Calculated properties

crystal & symmetry & system & functional & result & experiment \\
\hline
Pb$_{2}$CrWO$_{6}$ & Fm$\bar{3}$m, No. 225 & +1.6% uniaxial strain along [110] & CHGNet 0.3.0 (machine-learned potential) & E$_{strain}$ -3.575 meV per atom; uniaxial normal stress (compression negative) 0.170 GPa & - \\
In$_{2}$B$_{2}$As$_{3}$Sb & Fmm2, No. 42 & at 1 GPa & r2SCAN & density of electronic states g(E) within roughly 0.2 eV on either side of the Fermi level 0.041 states/eV per atom & - \\
YAuZn$_{2}$Ge & I4mm, No. 107 & - & r2SCAN & density of electronic states g(E) within roughly 0.2 eV on either side of the Fermi level 0.266 states/eV per atom; G$_{VRH}$ 46.73 GPa; polycrystalline Young's modulus (Hill) 121.1 GPa; C$_{11}$ 159.3 GPa; C$_{12}$ 60.63 GPa; C$_{13}$ 70.24 GPa & - \\
ordered W$_{0.75}$Mo$_{0.25}$S$_{2}$ & P$\bar{6}$m2, No. 187 & - & HSE03 & calculated band-gap energy 1.26 eV & W0.75Mo0.25S2 (alloy, P63/mmc): optical gap 1.9 eV (1 layer, reflectance contrast at room temperature) \\
HfSb & P4/nmm & - & PET-OMat-S (machine-learned potential) & cell volume per atom 23.1 Å³ per atom & - \\
TiGe$_{2}$O$_{6}$ & P$\bar{3}$1m, No. 162 & - & PBEsol & elastic-constant Debye temperature T$_{D}$ 774.7 K & - \\
PdIn$_{2}$Br$_{4}$Cl$_{2}$ & I4/mmm, No. 139 & -1% uniaxial strain along [001] & r2SCAN & lattice constant a 7.232 Å; cell parameter along the c axis 9.819 Å; ρ 4.699 g/cm³; mean nearest-neighbor separation 2.667 Å; shortest Cl–neighbor distance in the first coordination shell 2.326 Å; maximum distance from Cl to its first-shell neighbors 2.326 Å & - \\
BaIn4O7 & Pmmn & - & SG4 & photon energy at which the absorption coefficient reaches 10 μm⁻¹ 2.716 eV; reflectance at 589 nm 16.45 %; n at 589 nm 2.316; optical extinction coefficient at a wavelength of 589 nm 0.304; n at 193 nm 1.935; optical extinction coefficient at a wavelength of 193 nm 0.667 & - \\
MgBeCd$_{2}$Te$_{4}$ & P3m1, No. 156 & - & PBEsol & bulk modulus B 42 GPa & - \\
CS2 & C2/c & - & DD-r2SCANH & calculated smallest direct gap 4.969 eV & - \\
ordered Sc$_{2}$Ni$_{3}$Si$_{0.5}$Ge$_{0.5}$ & P$\bar{3}$m1, No. 164 & - & mBEEF & density of electronic states g(E) within roughly 0.4 eV on either side of the Fermi level 0.548 states/eV per atom & - \\
ordered Mg$_{0.5}$Cd$_{0.25}$Zn$_{0.25}$S & P3m1, No. 156 & P3m1 order with 30% unlike pairs & r2SCANh & calculated band-gap energy 3.05 eV & - \\